At the rVV10 level, NiBr2 in P-3m1 (at 3 GPa) shows a density of 5.506 g cm⁻³, a mean nearest-neighbour (NN) spacing of 2.540 angstrom and a mean distance between the nickel site and the 4 closest atoms of 2.540 angstrom. Experiment gives NiBr2 (hexagonal) at ambient pressure a density of 5.1 g/cm³ (298 K). At the DFT (PBEsol) level, hexagonal indium nitride (InN) in P-6m2 shows a density of 8.201 g cm⁻³, a mean nearest-neighbour (NN) spacing of 2.360 angstrom, a lattice parameter along the a axis of 3.216 angstrom, a cell parameter along the c axis of 2.912 angstrom and a shortest interatomic distance involving In of 2.360 angstrom. In experiments on InN (P63mc), the density is 6.81 g/cm³ (298 K). At the DFT (r2SCAN) level, ilmenite CdSnO3 shows a density of 7.071 g cm⁻³, a mean nearest-neighbour (NN) spacing of 2.092 angstrom, a lattice parameter along the a axis of 5.490 angstrom, a cell parameter along the c axis of 15.07 angstrom and a shortest interatomic distance involving Sn of 2.056 angstrom. In the lab, it shows a = 5.453, c = 14.96 Å. In the lab, CdSnO3 (perovskite type, Pnma) shows a density of 7.615 g/cm³ (X-ray cell volume). At the DFT (PBEsol) level, tetragonal calcium copper germanide (CaCu2Ge2) in I4/mmm shows a density of 6.121 g cm⁻³, a mean nearest-neighbour (NN) spacing of 2.565 angstrom, a lattice parameter along the a axis of 4.098 angstrom, a cell parameter along the c axis of 10.09 angstrom and a mean distance between the calcium site and the 16 closest atoms of 3.201 angstrom. In experiments on it, a = 4.14, c = 10.23 Å. According to DFT (PBEsol), tetragonal lithium vanadium selenide (Li2VSe2) in P-4m2 (antiferromagnetic order between adjacent (110) planes) has a density of 3.659 g cm⁻³ and a mean nearest-neighbour (NN) spacing of 2.512 angstrom. At the DFT (PBEsol) level, monoclinic RuNi3Ge2Si2 in Pm shows a density of 7.731 g cm⁻³, a mean nearest-neighbour (NN) spacing of 2.335 angstrom, a lattice parameter along the a axis of 5.522 angstrom, a lattice parameter b of 3.094 angstrom, a cell parameter along the c axis of 6.016 angstrom and a cell angle beta (conventional cell) of 90.04 °. According to rev-vdW-DF2, tetragonal copper tin oxide (CuSn3O4) in P4mm has a density of 5.996 g cm⁻³, a mean nearest-neighbour (NN) spacing of 2.136 angstrom, a lattice parameter along the a axis of 3.844 angstrom, a cell parameter along the c axis of 9.066 angstrom and a mean distance between the copper site and the 4 closest atoms of 1.955 angstrom. According to DFT (PBEsol), hexagonal Ga2CO in P-6m2 has a density of 5.991 g cm⁻³, a mean nearest-neighbour (NN) spacing of 2.015 angstrom, a lattice parameter along the a axis of 3.490 angstrom, a cell parameter along the c axis of 4.401 angstrom and a mean distance between the gallium site and the 5 closest atoms of 2.089 angstrom. According to PBE+D3(BJ), ZrSnS4 in P-3m1 has a density of 4.223 g cm⁻³, a mean nearest-neighbour (NN) spacing of 2.569 angstrom, a lattice parameter along the a axis of 3.651 angstrom, a cell parameter along the c axis of 11.52 angstrom and a mean distance between the zirconium site and the 6 closest atoms of 2.561 angstrom. According to DFT (PBE), monoclinic copper gallium aluminum oxide (Cu2GaAlO4) in C2/m has a density of 5.503 g cm⁻³, a mean nearest-neighbour (NN) spacing of 1.900 angstrom, a lattice parameter along the a axis of 11.61 angstrom, a lattice parameter b of 2.949 angstrom, a cell parameter along the c axis of 5.126 angstrom and a cell angle beta (conventional cell) of 98.45 °. According to DFT (PBE), CaCdCo4O8 in F-43m (+2% biaxial strain in the (001) plane) has a density of 5.609 g cm⁻³, a mean nearest-neighbour (NN) spacing of 1.970 angstrom, a distance from cobalt to the closest atom in its first coordination shell of 1.931 angstrom, a longest Co–neighbour distance in the first coordination sphere of 1.975 angstrom and a strain component in the direction normal to (001) of -3.267 %. At the DFT (PBEsol) level, tetragonal Hf4CN2 in I4/mmm shows a density of 13.50 g cm⁻³ and a mean nearest-neighbour (NN) spacing of 2.224 angstrom.